1. NiPdMnFe (Pmmm), constrained to the FePtPdNi lattice: PBE average distance from each atom to its closest neighbor 2.658 angstrom, ⟨d$_{NN}$⟩ (Mn site, 12-fold coordination) 2.684 angstrom
2. AlInZnO$_4$ (Imma), under uniaxial strain of -3% in the [010] direction: PBEsol (remark: doubtful) hole effective mass m$_h$* harmonically averaged over directions 1.773 m₀
3. InNi$_2$Sb (Immm), 6 GPa: PBE maximum first-shell Ni–neighbour separation r$_{max}$ 3.153 angstrom, ΔV/V -5.109 %
4. CaGaN (P4/nmm), +0.8% biaxial strain in the (001) plane: PBE mean density of states in a window of roughly ±0.2 eV centred on E$_F$ 0.147 states/eV per atom
5. BAlN$_2$ (P$\bar{4}$m2): PBE relative permittivity ε$_r$ (electronic contribution, averaged over directions) 4.812, polarization-averaged long-wavelength refractive index 2.194, optical birefringence (extraordinary minus ordinary) 0.006
6. AlCuLi$_2$N$_2$ (Pmn2$_1$): PET-MAD-S 1.6 (machine-learned potential) ΔE$_f$ -0.58 eV/atom
7. V$_3$MnAg$_2$O$_{10}$ (Pm): r²SCAN total magnetic moment per atom 0.25 μB/atom
8. ordered Cd$_{0.5}$Zn$_{0.5}$O (R3m), +1% equibiaxial strain in (11$\bar{2}$0): r2SCAN+rVV10 theoretical band gap E$_g$ 0.25 eV
9. NbTi$_3$N$_4$ (R$\bar{3}$m), +3% equibiaxial strain in (0001): PBEsol cell volume per atom 9.9 Å^3/atom
10. Na3CoO3 (I-43m), -0.75% uniaxial strain along [001]: PBE mass density 2.643 g/cm^3, average distance from each atom to its closest neighbor 2.029 angstrom, shortest Co–neighbor distance in the first coordination shell 1.785 angstrom, maximum first-shell Co–neighbour separation r$_{max}$ 1.787 angstrom, average strain perpendicular to the loading direction 0.224 %
11. ScYBN$_3$ (P3m1): PET-OMat-S (machine-learned potential) (remark: without LO-TO splitting) ω$_{max}$(Γ) 695 cm⁻¹
12. ZrTeO$_4$ (Cmmm): GW (G₀W₀@PBE) theoretical band gap E$_g$ 1.81 eV
13. VTaN$_2$ (P3m1), -1% equibiaxial strain in (0001): PBE lattice parameter a 3.063 angstrom, c 5.812 angstrom, mass density 9.136 g/cm^3, average distance from each atom to its closest neighbor 1.906 angstrom, shortest Ta–neighbor distance in the first coordination shell 2.010 angstrom, maximum first-shell Ta–neighbour separation r$_{max}$ 2.125 angstrom
14. Zn3SeTe2 (P3m1), +1% biaxial strain in the (0001) plane: Stillinger-Weber (force field) cell volume per atom 26.7 Å^3/atom
15. Ni$_4$Pt$_3$RuSi$_8$ (Pm): PBE cell volume per atom 13.8 Å^3/atom
16. ordered Zr$_{0.5}$Ti$_{0.5}$O$_2$ (I$\bar{4}$m2): HSE06 theoretical E$_g$^dir 4.002 eV [experimental value: Zr0.5Ti0.5O2 (alloy, Pbcn): band gap = 3.65 eV (diffuse reflectance at room temperature)]